Simulation summary

[r2SCAN+D3(BJ)] anti-Ruddlesden–Popper Ca4As2O in I4/mmm: volume = 22.3 Å³ per atom
[PET-OMAD-S (machine-learned potential)] rock-salt TaC in Fm-3m, at 3 GPa: volume = 10.8 Å³ per atom; vs measured: TaC (Fm-3m) at ambient pressure: volume 11.04 Å³/atom (diffraction)